1. S (space group P3121, No. 152), ε_biax = +1.6% in the (11-20) plane: PBE+D3(BJ) lowest optical phonon at the zone centre (negative if imaginary) 123.3 cm⁻¹
2. zinc lead sulfide (ZnPbS2) (space group P4mm, No. 99): DFT (LDA) (remark: doubtful) density of states within about 0.2 eV of the Fermi level 0.164 states/eV per atom
3. ordered K0.5Na0.5HTe (space group Pm, No. 6): DFT (PBE) volume 29.0 Å³ per atom
4. rock-salt ScN: PET-OMat-S (machine-learned potential) (remark: without LO-TO splitting) top optical phonon 278 cm⁻¹ [measured: ScN (Fm-3m): highest zone-centre phonon 340.7 cm⁻¹ (film, spectroscopic ellipsometry)]
5. Cd2LaSbO6 (space group R-3, No. 148): HSE06@PBE calculated band gap 3.42 eV
6. Hf3GeO8 (space group Cmmm, No. 65), 12 GPa: PET-OMat-S (machine-learned potential) volume 10.1 Å³ per atom
7. alpha-quartz SiO2 (space group P3121), +2.25% biaxial strain in the (0001) plane: Tersoff (force field) energy relative to the unstrained cell 4.514 meV/atom, mean in-plane stress, positive in tension 2.350 GPa
8. ordered Mg0.5Hg0.5Ac2Ge (space group R-3m, No. 166): DFT (r2SCAN) energy of formation -0.45 eV per atom
9. calcium aluminum zirconium oxide (CaAl2ZrO6) (space group P4/mmm, No. 123), constrained to the PbAl2ZrO6 lattice: HSE06@PBE calculated band gap 3.64 eV
10. tantalum manganese gallium carbide (Ta3MnGa2C) (space group Fd-3m, No. 227): DFT (PBE) lattice constant a 11.65 Å
11. intermetallic Mg2Pb (space group Fm-3m, No. 225), +3% strain applied along the [001] axis: DFT (PBE) density of states within about 0.2 eV of the Fermi level 0.118 states/eV per atom, energy relative to the unstrained cell 3.487 meV/atom, uniaxial stress, positive in tension 1.323 GPa
12. intermetallic BaGdAuAl3 (space group Fddd, No. 70): PBE+U lattice constant a 9.392 Å, lattice constant b 15.99 Å, lattice constant c 16.21 Å
13. ordered BaSe0.5S0.5 (space group P4/mmm, No. 123): DFT (r2SCAN) lowest optical phonon at the zone centre (negative if imaginary) 58.25 cm⁻¹
14. HfTiNbN3 (space group I4mm): rev-vdW-DF2 density of states within about 0.2 eV of the Fermi level 0.357 states/eV per atom
15. intermetallic AgCu5Sn2 (space group Pmm2, No. 25), ε_biax = +1.6% in the (001) plane: DFT (PBEsol) density of states within about 0.2 eV of the Fermi level 0.246 states/eV per atom, mean in-plane stress, positive in tension 2.433 GPa
16. ordered Ba0.5Sr0.5TiO3 (space group P4/mmm, No. 123), ε_biax = +1.2% in the (100) plane: DFT (PBEsol) lattice constant c 7.960 Å, density 5.590 g/cm³, mean distance to the nearest neighbour 2.131 Å, shortest distance from Ti to its first shell of neighbours 1.953 Å, longest distance from Ti to its first shell of neighbours 2.027 Å, strain normal to the (100) plane -0.753 %
17. ordered In0.5Al0.5N (space group P3m1, No. 156), -1.5% strain applied along the [0001] axis: hybrid DFT (HSE06) calculated band gap 1.84 eV [measured: In0.5Al0.5N (alloy, wurtzite, P63mc): optical gap 2.56 eV (film, sputtered on sapphire, degenerate n-type 10^20-10^21 cm-3, Burstein-Moss shifted)]
18. palladium nickel germanide (PdNiGe) (space group P3m1, No. 156), ε_biax = +1.6% in the (0001) plane: DFT (PBE) strain normal to the (0001) plane -3.605 %
19. TiSiC2 (space group P3m1, No. 156): SevenNet-0 (machine-learned potential) bulk modulus 202 GPa
20. alpha-Co (space group P63/mmc, No. 194), +1.6% (0001) biaxial strain, out-of-plane dimension fixed: PW91 density of states within about 0.2 eV of the Fermi level 0.923 states/eV per atom, spin polarisation near the Fermi level -65.57 %, largest spin moment on one atom 1.579 μB, mean in-plane stress, positive in tension 7.831 GPa [measured: unstrained Co (P63/mmc): ordered moment 1.71 μB (powder, for Co)]
21. PbZnSeTe (space group P3m1, No. 156): DFT (PBEsol) energy of formation -0.31 eV per atom
22. 1T-HfSe2: PBE+D3(BJ) shear modulus (Hill average) 27.04 GPa, Young's modulus (Hill average) 65.12 GPa, elastic constant C11 120.3 GPa, elastic constant C12 23.47 GPa, elastic constant C13 8.89 GPa
23. MoZrC2 (space group P3m1): DFT (PBEsol) volume 12.9 Å³ per atom
24. ordered PbS0.5Se0.5 (space group R-3m, No. 166), ε_biax = +1% in the (0001) plane: DFT (PBEsol) energy relative to the unstrained cell 1.228 meV/atom, mean in-plane stress, positive in tension 0.763 GPa